crystal, symmetry, system, method, remark, result, lab value
Cs2K2ZnSb2, "R-3m, No. 166", "Vac_Sb⁰ center, 28-atom cell", PBEsol+U, "doubtful: the moment doesn't fit the electron count, so bands are partly filled on this k-mesh", calculated largest energy gap near the Fermi level 0.592 eV; calculated gap between the highest occupied and lowest unoccupied levels 0.000 eV, -
In2Si2O7, "C2/m, No. 12", -, GW (G0W0 from HSE06), -, calculated largest energy gap near the Fermi level 5.801 eV; calculated gap between the highest occupied and lowest unoccupied levels 5.801 eV, -
MgCdZnSe3, "Cm, No. 8", "Vac_Se⁰ center (next to 1 Cd, 1 Mg and 2 Zn), 36-atom cell", HSE, -, calculated largest energy gap near the Fermi level 2.378 eV; calculated gap between the highest occupied and lowest unoccupied levels 2.378 eV, -
YSc2GaN4, "Pm, No. 6", "Y_Ga⁰ center, 32-atom cell", GGA-PBEsol, -, calculated largest energy gap near the Fermi level 1.642 eV; calculated gap between the highest occupied and lowest unoccupied levels 1.642 eV, -
In2Ga3AlAs6, "P2, No. 3", "Vac_As⁰ center (next to 2 Ga and 2 In), 24-atom cell", GGA-PBEsol, doubtful: it relaxed to a cell whose proportions differ from the given one's by over 8%, calculated largest energy gap near the Fermi level 0.294 eV; calculated gap between the highest occupied and lowest unoccupied levels 0.000 eV, -
La2LuScO6, "P-6m2, No. 187", -, HSE, -, calculated largest energy gap near the Fermi level 4.892 eV; calculated gap between the highest occupied and lowest unoccupied levels 4.892 eV, -
K2ZrF6, "C2/c, No. 15", "Cl_F center (5-fold site), 1 in 24", r²SCAN, -, calculated largest energy gap near the Fermi level 5.313 eV; calculated gap between the highest occupied and lowest unoccupied levels 5.313 eV, -
Ag2InGaTe4, I-42m, -, HISS, -, calculated largest energy gap near the Fermi level 0.981 eV; calculated gap between the highest occupied and lowest unoccupied levels 0.981 eV, "AgGa0.5In0.5Te2 (alloy, I-42d): band gap 1.12 eV (film, 295 K, optical absorption edge)"
Ga7AlP8, "Cm, No. 8", "Li_i⁰ center, 32-atom cell", HSE, -, calculated largest energy gap near the Fermi level 1.149 eV; calculated gap between the highest occupied and lowest unoccupied levels 0.000 eV, -
MgZn3O4, "I4/mmm, No. 139", "Vac_Mg⁰ center, 40-atom cell", DFT-LDA, -, calculated largest energy gap near the Fermi level 1.416 eV; calculated gap between the highest occupied and lowest unoccupied levels 0.000 eV, "Mg0.25Zn0.75O (alloy, wurtzite, P63mc): band gap 3.8 eV (film, 300 K, optical absorption)"
Mg2Ge3O8, "P63mc, No. 186", "Cu_Mg center (4-fold site), 1 in 4", HSE, doubtful, calculated largest energy gap near the Fermi level 2.791 eV, -
Sn3O4, "P21/c, No. 14", -, optB86b-vdW, -, calculated largest energy gap near the Fermi level 1.879 eV; calculated gap between the highest occupied and lowest unoccupied levels 1.879 eV, "Sn3O4 (P21/c): band gap 2.61 eV (nanostructure, diffuse reflectance)"